DFT results

GaIn3PSb3 (space group #8) by DFT (r2SCAN) (remark: doubtful: the gap is so narrow that the bands may be crossed or inverted) -> theoretical smallest direct gap 0.095 eV
ZrHfS2Se2 (space group #12), two-dimensional (2D) nanosheet, 5-layer-thick film by HSE03 -> theoretical smallest direct gap 1.286 eV, hole mass (harmonic mean over directions) 0.241 m_e
PtSSe (space group R-3m), sheet, 2 layers by r2SCAN+rVV10 -> theoretical smallest direct gap 1.633 eV
(11-20)-oriented SrBaNCl surface (space group #160), 3.9 Å thin film by HSE12s -> theoretical smallest direct gap 1.716 eV
Sr2Au2PAs (space group P-6m2), (11-20) surface, 4.4 Å film by hybrid DFT (HSE06) -> theoretical smallest direct gap 1.442 eV
(110)-oriented SnRbCl2I surface (space group #11), 9.2 Å thin film by hybrid DFT (HSE06) -> theoretical smallest direct gap 4.078 eV
Ga5NP4 (space group #44) by DFT-PBEsol -> theoretical smallest direct gap 0.278 eV
CdS (space group R3m) by HSE12s -> theoretical smallest direct gap 2.270 eV; vs experiment: CdS (wurtzite, P63mc): band gap 2.5 eV (bulk)
(100)-oriented AlGaSrSe4 surface (space group #125), 3.8 Å thin film by hybrid DFT (HSE06) -> theoretical smallest direct gap 3.441 eV
Sn3S4Se2 (space group #12), two-dimensional (2D) nanosheet, 2-layer-thick film by PBEsol+D3(BJ) -> theoretical smallest direct gap 0.915 eV
HgCd2O3 (space group #166) by hybrid DFT (HSE06) -> theoretical smallest direct gap 1.484 eV
(010)-oriented K2CsBr3 surface (space group #71), 3.4 Å thin film by PBEsol+D3(BJ) -> theoretical smallest direct gap 4.239 eV
InBr3 (space group C2/m), sheet, 3 layers by DFT (r2SCAN) -> theoretical smallest direct gap 3.412 eV
(100)-oriented orthorhombic InAgSe2 surface, 3.7 Å thin film by hybrid DFT (HSE06) -> theoretical smallest direct gap 3.011 eV; vs experiment: bulk InAgSe2 (chalcopyrite, I-42d): band gap 1.24 eV
(100)-oriented Ag2GeO3 surface (space group #36), 4.8 Å thin film by DFT (r2SCAN) -> theoretical smallest direct gap 1.570 eV
(100)-oriented TiMgLi2O4 surface (space group #119), 6.0 Å thin film by DFT-PBEsol -> theoretical smallest direct gap 1.946 eV
Al2Se5 (space group #12) by DFT (LDA) -> theoretical smallest direct gap 1.419 eV
(100)-oriented CdZn2Te3 surface (space group #36), 13.1 Å thin film by hybrid DFT (HSE06) -> theoretical smallest direct gap 2.517 eV
(001)-oriented InIrO4 surface (space group #13), 10.6 Å thin film by hybrid DFT (HSE06) (remark: doubtful) -> theoretical smallest direct gap 0.452 eV
TiZr2HfS8 (space group #3), two-dimensional (2D) nanosheet, thickness 1 layer by r2SCAN+D3(BJ) -> theoretical smallest direct gap 1.112 eV
(001)-oriented SnS surface (space group #129), 11.8 Å thin film by HISS -> theoretical smallest direct gap 1.722 eV; vs experiment: bulk SnS (orthorhombic, Pnma): smallest direct gap 1.3 eV
Sn2Ca6O (space group #225) by hybrid DFT (HSE06) -> theoretical smallest direct gap 0.800 eV
(010)-oriented WScN3 surface (space group #11), 5.2 Å thin film by optB88-vdW -> theoretical smallest direct gap 1.118 eV
(010)-oriented Cu2GeS2Se surface (space group #44), 22.4 Å thin film by hybrid DFT (HSE06) -> theoretical smallest direct gap 0.768 eV
MgZnO2 (space group Pmc21), (010) surface, 11.2 Å film by WC -> theoretical smallest direct gap 1.870 eV; vs experiment: MgZnO2 (alloy, P63mc): band gap 4.5 eV (film)
Ga2Mg2S5 (space group #164), two-dimensional (2D) nanosheet, thickness 1 layer by DFT (LDA) -> theoretical smallest direct gap 1.368 eV
(100)-oriented TaZrScO6 surface (space group #102), 4.8 Å thin film by HISS+SOC -> theoretical smallest direct gap 6.398 eV
BiF2Cl (space group #63) by hybrid DFT (HSE06) -> theoretical smallest direct gap 4.667 eV
Al2MgGeN4 (space group #121) by r2SCAN-L -> theoretical smallest direct gap 3.637 eV
(101)-oriented Cs2TeCl4I2 surface (space group #139), 18.8 Å thin film by hybrid DFT (HSE06) -> theoretical smallest direct gap 2.643 eV
(010)-oriented IrCuS2 surface (space group #11), 12.5 Å thin film by hybrid DFT (HSE06) -> theoretical smallest direct gap 1.133 eV
(010)-oriented SrHOBr surface (space group #12), 4.2 Å thin film by MS1 -> theoretical smallest direct gap 4.912 eV